Simulation summary

With LDA, we obtain for AuI in P42/ncm (+4.5% biaxial strain in the (001) plane) an elastic strain energy of 12.52 meV atom⁻¹ and a mean biaxial stress (tension positive) of 1.301 GPa.

With SevenNet-0 (machine-learned potential), we obtain for NaSc2LiO4 in C2/m a heat of formation of -2.9 eV per atom.

With PET-MAD-S 1.6 (machine-learned potential), we obtain for hexagonal BaSb<sub>2</sub> in P6/mmm, No. 191 a softest optical mode frequency at q = 0 (negative if unstable) of -32.37 cm-1.

Calculations on orthorhombic CoFe<sub>2</sub>Pt in Cmcm, No. 63 (+1.5% shear deformation between [010] and [100]) with EAM (force field) yield an elastic strain energy of 1.048 meV atom⁻¹ and a shear stress component of 1.933 GPa.

In the lab, Ba2ClP (R-3m) shows a volume of 35.15 Å³/atom (diffraction). With PBEsol, we obtain for rhombohedral Ba<sub>2</sub>ClP in R-3m, No. 166 a V/N of 34 Å^3/atom.

Calculations on rhombohedral ordered In<sub>0.5</sub>GaAl<sub>0.5</sub>S<sub>3</sub> in R3, No. 146 with PBEsol yield a V/N of 19 Å^3/atom.

With PBE+D3(BJ), we obtain for orthorhombic MoS<sub>8</sub>TaW<sub>2</sub> in Pmm2, No. 25 (under uniaxial strain of +1.6% in the [100] direction) an average DOS within approximately ±0.4 eV of the Fermi level of 0.218 states/eV per atom, an elastic strain energy of 2.877 meV atom⁻¹ and a longitudinal stress in uniaxial tension (+) or compression (−) of 3.337 GPa.

With SevenNet-0 (machine-learned potential), we obtain for trigonal AsFMgZn in P3m1, No. 156 (under 6 GPa pressure) (remark: without LO-TO splitting) a maximum zone-center phonon frequency (no LO-TO splitting) of 307 cm-1.